DFT results

| crystal | symmetry | system | theory | remark | result | observed |
|---|---|---|---|---|---|---|
| AlH2Br | C2/m | - | MS-PBEl | - | calculated Eg^dir 5.120 eV | - |
| bromoform (CHBr3) | P63 | at 4.5 GPa | LDA | - | average volume per atom 17.9 Å³ per atom | - |
| Co5Ni3 | I-4m2 | - | EAM (force field) | - | bulk modulus 179 GPa | - |
| C54 titanium digermanide | Fddd | - | r²SCAN+SOC | - | electronic density of states near the Fermi level (within about 0.2 eV) 0.334 states/eV per atom | - |
| Ti3MoPb2 | Cmmm | - | SevenNet-l3i5 (machine-learned potential) | without LO-TO splitting | highest optical phonon frequency at Γ 249 1/cm | - |
| cadmium aluminum oxide (CdAl2O4) | P-42m | - | MACE-MPA-0 (machine-learned potential) | - | bulk modulus 103 GPa | - |
| Pd3Co2AgIn2 | R3m | - | SevenNet-0 (machine-learned potential) | - | lowest zone-centre optic mode frequency (negative when imaginary) 17.90 1/cm | - |
| ordered Mg0.6Hg0.4S0.2Te0.8 | R3m | under uniaxial strain of +2% in the [1-100] direction | PET-OMat-S (machine-learned potential) | - | E_strain 1.595 meV per atom; σ (uniaxial, tension positive) 0.758 GPa | - |
| D03-ordered triiron aluminide | - | (111) biaxial strain, ε = -1% | EAM (force field) | - | E_strain 2.390 meV per atom; average in-plane stress (tensile positive) -3.095 GPa | - |
| HfNb3O8 | R-3m | (0001) biaxial strain, ε = +2% | MS-B86bl | - | electronic density of states near the Fermi level (within about 0.4 eV) 0.614 states/eV per atom | - |
| beta-indium(II) selenide | - | applied [11-20]–[1-100] shear of +1.12% | r²SCAN+D3(BJ) | - | E_strain 0.271 meV per atom; shear stress 0.263 GPa | - |
| CrRu2MgZn | Pmmn | +2.25% biaxial strain in the (100) plane, other dimensions held | SevenNet-0 (machine-learned potential) | - | E_strain 10.02 meV per atom; average in-plane stress (tensile positive) 4.229 GPa | - |
| C12H4F4At2O2 | P-1 | - | HISS | - | calculated Eg^dir 2.223 eV | - |
| NbCo3Si2 | P4/mmm | - | PBEsol+DMFT | - | max. long-lived d moment (PM state) 0.216 Bohr magnetons; maximum equal-time d-shell moment 1.722 Bohr magnetons; ratio of the quasiparticle effective mass to the band mass 1.444 | - |
| VRhCoPt | Pmmm | - | PBEsol | without LO-TO splitting | highest optical phonon frequency at Γ 241 1/cm | - |
| sulfur(VI) oxide (SO3) | P2_1/c | (001) biaxial strain, ε = +3% | PET-OMat-S+D3(BJ) (machine-learned potential) | - | average volume per atom 14.1 Å³ per atom | unstrained SO3 (P21/c): volume 13.78 Å³/atom (diffraction) |